Computed values

Calculations on B2NP [P-4m2] with GFN1-xTB (tight binding) yield an electron band mass of 0.63 m_0.
Measurements on unstrained Cu2O (cuprite, Pn-3m) find an electron mass of 0.99 m_e. Calculations on Cu$_{2}$O [Pn$\bar{3}$m] (under biaxial strain of -1.5% in the (001) plane, other dimensions fixed) with PBEsol yield an electron band mass of 0.96 m_0.
Calculations on AlN with revPBE yield an electron band mass of 0.30 m_0.
In the lab, SiC (zincblende, F-43m) at ambient pressure shows an electron mass of 0.31 m_e. With SCAN, we obtain for beta-SiC (under 5 GPa) an electron band mass of 0.29 m_0.
Calculations on ordered In$_{0.5}$Al$_{0.5}$P$_{0.5}$As$_{0.5}$ [Pmm2] (-1.5% biaxial strain parallel to (001)) with PBEsol+D3(BJ) yield an electron band mass of 0.31 m_0.
With MS2, we obtain for CdBeSSe [R3m] an electron band mass of 0.21 m_0.
Calculations on ordered Ge$_{0.5}$Si$_{0.5}$C [P$\bar{6}$m2] with PBE+D3(BJ) yield an electron band mass of 0.39 m_0.
With PBE+D3(BJ), we obtain for beta-Li$_{3}$N an electron band mass of 0.31 m_0.
With PBE, we obtain for Ca2ZnAs2 [I4/mmm] an electron band mass of 0.69 m_0.
Calculations on antifluorite Rb2S [Fm-3m] with LDA yield an electron band mass of 0.32 m_0.
With PBE, we obtain for alpha-Zr$_{2}$N$_{2}$S (+2% biaxial strain parallel to (0001)) an electron band mass of 0.46 m_0.
With PBEsol, we obtain for BeZnS$_{2}$ [P$\bar{4}$m2] (uniaxial strain ε = -1.2% along [001]) (remark: doubtful) an electron band mass of 0.40 m_0.